LaNiSiN (P4/nmm), (100) surface, 7.6 Å film by r²SCAN+rVV10 → theoretical VBM–CBM gap 0.00 eV
orthorhombic LaOSe (Cmce, No. 64) by r²SCAN (remark: doubtful: it includes the strain energy of another functional's geometry) → formation energy -2.87 eV per atom
Ni6AgIn4Bi (Imm2), Co substituting for Ni (site 1 of 2), 1 in 18 by HSE06 → DOS within ~0.4 eV of EF 0.341 states/eV per atom
rhombohedral Bi₂S₂Se (R-3m, No. 166), isolated sheet, 1 layer by N12-SX → EA 4.93 eV
Y2CuAl3 (Cm), (010) surface, 11.1 Å film by LDA (remark: doubtful) → DOS within ~0.2 eV of EF 0.737 states/eV per atom
orthorhombic palladium diselenide, Re_{Pd}, 1 in 8 by r²SCAN → substitution energy 0.31 eV
ZrCo4Ge6 (I-42m), (001) surface, 12.8 Å film by r²SCAN+rVV10 → WF 5.13 eV
Sc2Co3Si (P63/mmc) by r²SCAN → lattice parameter a 4.983 Å, c-axis length 7.415 Å; vs experiment: a = 4.945, c = 7.91 Å (diffraction)
tetragonal HfMgPt₂Sb₂ (I-42d, No. 122) by SCAN+rVV10 (remark: doubtful: it includes the strain energy of another functional's geometry) → formation energy -1.09 eV per atom
Al₈Mo₂Nb, (100) slab, about 14 Å thick (on the ordered crystal's own axes), with Co for the outermost Al by HISS → DOS within ~0.2 eV of EF 0.229 states/eV per atom, electron spin polarization in an energy window around EF 36.26 %, maximum site-projected spin moment 1.771 μB
cubic CoGeMgRu (110) (F-43m, No. 216), 14.6 Å film by r²SCAN+rVV10 → DOS within ~0.2 eV of EF 0.628 states/eV per atom
orthorhombic Ag₂Cu₇ (110) (Immm, No. 71), 4.2 Å film by r²SCAN → WF 4.66 eV
tetragonal ordered W₂.₅Mo₀.₅Al (P-4m2, No. 115) by EAM (force field) → K0 285 GPa
trigonal Co₅Ru₇ (P3m1, No. 156) by LDA (remark: not the ground state) → DOS within ~0.4 eV of EF 1.144 states/eV per atom, electron spin polarization in an energy window around EF -8.02 %, maximum site-projected spin moment 1.419 μB
monoclinic Al₄N₃P (Pm, No. 6), neutral Fᵢ, 32-atom cell by PBEsol (remark: doubtful) → total magnetic moment per cell 0.321 μB, maximum site-projected spin moment 0.054 μB
orthorhombic diarsenic pentasulfide (Fdd2, No. 43) by HSE06 → formation energy -0.09 eV per atom; vs experiment: As2S5 (amorphous): formation enthalpy = -146 kJ/mol (298.15 K)